Simulation summary

ordered In0.2Ga0.2Al0.6Sb (Cm); PET-MAD-S 1.6 (machine-learned potential); volume: 30.4 Å³/atom
In2AlN3 (I-4m2); HSE06; volume: 13.6 Å³/atom
HfSeH2 (R3m); AM05; volume: 11.6 Å³/atom
CaLa4Zn5 (P4/mmm); PBEsol; volume: 24.9 Å³/atom
PdCrO4 (Cmmm); r2SCAN; volume: 10.1 Å³/atom
Cd2HgSSe2 (P3m1); PET-OMat-S (machine-learned potential); volume: 28.9 Å³/atom
La6As2SbBi3 (C2/m); r2SCAN; volume: 34.1 Å³/atom
3R delafossite YCuO2; PET-MAD-S 1.6 (machine-learned potential); volume: 15.3 Å³/atom
IrNi6Ag (Fmmm); r2SCAN; volume: 11.9 Å³/atom
Ba5Sr4Mg (P4/mmm); r2SCAN; volume: 58.1 Å³/atom
MgBeSnPbAs4 (I-4); PBE0; volume: 25.2 Å³/atom
La3Rh2InGa2 (Amm2); PBEsol; volume: 23.3 Å³/atom
NaMn3O6 (C2/m); SevenNet-0 (machine-learned potential); volume: 13.2 Å³/atom
YPo (Fm-3m); optB86b-vdW; volume: 31.1 Å³/atom [experiment: volume = 30.53 Å³/atom (diffraction)]
NiV2S4 (C2/m); r2SCAN; volume: 14.7 Å³/atom
Y2CF2 (P-3m1); r2SCAN; volume: 14.7 Å³/atom
Bi7SbP6Se2 (Cm); HSE06; volume: 26.3 Å³/atom
Mg2PtH4 (Fmmm); SevenNet-0 (machine-learned potential) (remark: doubtful: it relaxed to a cell whose proportions differ from the given one's by over 8%); volume: 9.0 Å³/atom
VMoSn3Te10 (Cm); PBEsol; volume: 28.2 Å³/atom
Ti5CuNi2 (I4/mmm); r2SCAN; volume: 14.3 Å³/atom
Sc4As3Se (Pm-3m); MACE-MPA-0 (machine-learned potential); volume: 20.5 Å³/atom
Co4Pt6Ni2Cu3Au (P1); EAM (force field); volume: 12.7 Å³/atom
Co6SiGe3 (Cm); MACE-MPA-0 (machine-learned potential); volume: 12.6 Å³/atom
Pb6Se5 (C2/m); r2SCAN; volume: 30.6 Å³/atom